DFT results

crystal; space group; system; theory; remark; result; expt.
tetragonal Ba1 P2 Si1; I4̄2d; -; r2SCAN meta-GGA; -; formation energy per atom -0.84 eV per atom; -
GaSe with 10^17.1 cadmium dopant atoms per cubic centimetre, synthesized at 700 °C with the anion share set to 1; -; -; VASP (PBEsol with hybrid band edges); -; "log10 of the hole concentration in cm⁻³ 16.31; log₁₀(compensating charge density/cm⁻³) 16.29; dopant chemical potential relative to saturation 0.00264 eV"; -
STF-type SiO₂ (360 K, 8 bar); -; -; PBE-D3(BJ); -; energy ΔE above the quartz-type phase 10.8 kJ/mol per T; -
chalcopyrite MgSiP2; I-42d; -; r²SCAN+rVV10; -; formation energy per atom -0.52 eV per atom; -
RhSbTe; P213; -; r2SCAN meta-GGA; -; formation energy per atom -0.56 eV per atom; -
tetragonal Cr1 O5 Zr1; P4/n; -; r²SCAN+rVV10; -; "ρ_calc 3.95 g/cc; ΔE vs. competing phases 72 meV/atom; E_coh 5.97 eV per atom"; -
rhombohedral LaAlO₃; -; -; DD-r²SCANH with spin-orbit coupling; -; computed E_gap 6.24 eV; band gap 5.6 eV (single crystal, optical measurement)
LaHO; Pnma; -; HSE06 hybrid DFT; -; computed E_gap 4.69 eV; -
Zr6CCl12; R-3; interstitial H; r²SCAN+rVV10, against HSE06's band edges; -; "donor depth below Ec 0.94 eV; acceptor level of interstitial hydrogen above the valence-band maximum 0.52 eV; energy separation between the deepest defect level and the nearest band edge 0.48 eV"; -
AcZnSi; I41md; -; r2SCAN meta-GGA; -; formation energy per atom -0.63 eV per atom; -
M'-LuTaO₄; -; -; r²SCAN, of the electrons alone, at long wavelengths; -; birefringence magnitude 0.083; -
Sr3Sn4Se7; C2; -; HSE06 hybrid DFT; -; computed smallest direct gap 1.16 eV; -
PbSi2O6; P-31m; -; r²SCAN+rVV10; -; volume per atom 9.6 Å^3/atom; -
InP with 10^16.8 zinc dopant atoms per cubic centimetre, synthesized at 480 °C with the anion share set to 0.8; -; -; VASP (PBEsol with hybrid band edges); -; "log10 of the hole concentration in cm⁻³ 16.78; log₁₀(compensating charge density/cm⁻³) 15.08; dopant chemical potential relative to saturation 0.0311 eV"; -
orthorhombic Cd1 Cs1 Sc1 Te3; Cmcm; -; r²SCAN+rVV10; -; "ρ_calc 5.33 g/cc; ΔE vs. competing phases 12 meV/atom; E_coh 3.47 eV per atom"; -
FeB-type YNi; Pnma; (001) surface, no spin; r2SCAN meta-GGA; -; surface energy σ 1.28 J m-2; -
SnSe–SnS alloy (20% SnS) doped with Na to 10^18.8 cm⁻³ and grown at 400 °C at anion share 1; -; -; VASP (PBEsol with hybrid band edges); in holes, at the solubility limit; doping limit in cm⁻³ (log10) 19.83; -
C54 TiGe2; Fddd; (101) surface; r2SCAN meta-GGA; -; work function Φ 4.31 eV; -
monoclinic Cs1 H1 N2 Si1; Cm; -; r²SCAN+rVV10; -; computed E_gap 3.21 eV; -
orthorhombic Rh1 Si3 Tm1; Cmmm; -; r2SCAN meta-GGA; -; formation energy per atom -0.76 eV per atom; -
monoclinic Ac3 Li2 Rh7; Cm; -; r2SCAN meta-GGA; -; volume per atom 18.8 Å^3/atom; -
AlOF; Pmmn; -; r²SCAN+rVV10; -; computed E_gap 6.61 eV; -
triclinic Al2 O7 Rh2 Zn1; P1̄; -; TASK; -; computed direct–fundamental bandgap difference (TASK) 0.02 eV; -
LiMg3; P4/mmm; -; r2SCAN meta-GGA; -; volume per atom 21.0 Å^3/atom; -
MoTe2: monolayer MoTe2 with 1 N, 1 O and 1 H added, and 1 Mo removed, structure 766a24; -; -; our DFT code (PBEsol); -; energy referenced to the starting point -2.74 eV; -
Al-doped Si (1×10¹³ cm⁻³) under +0.6% strain; -; -; VASP (r²SCAN); the next with an even envelope; energy gap to the next level 28.9 meV; -
orthorhombic Ge1 Pt1 Rh1; Pnma; -; r2SCAN meta-GGA; -; computed E_gap 0.00 eV; -
surface made up of H₂N–Si–O–Si(O)–H dimer units; -; -; VASP (PBE, half hole); -; "ΔBE(O 1s) -0.83 eV; Si 2p chemical shift for the left atom 1.37 eV"; -
tetragonal N1 Rh1 Sb1 Th1; P4/nmm; (001) face; PET-MAD, on structures that it relaxed and DFT didn't; on the Th side of (001), nearest to N and Th; "MLIP activation barrier Ea for N₂ dissociation from the gas phase at MLIP-optimized geometries 2.27 eV; ΔE‡(N₂* dissociation, MLIP//MLIP) 3.40 eV; transition-state energy ETS for dissociative adsorption of N₂ (ML force field for both relaxation and energies) 2.27 eV; E_ads(dissociated N₂, adjacent fragments, MLIP//MLIP) 1.24 eV"; -
tetragonal ordered In₀.₅Al₀.₅Se; I4/mcm; -; r2SCAN meta-GGA; -; formation energy per atom -0.80 eV per atom; -
orthorhombic B1 Os1 Si1 W1; Cmcm; -; r2SCAN meta-GGA; -; volume per atom 11.9 Å^3/atom; -
orthorhombic H2 Pt11 Ti3; C222; (010) face; r2SCAN meta-GGA; -; surface energy σ 0.85 J m-2; -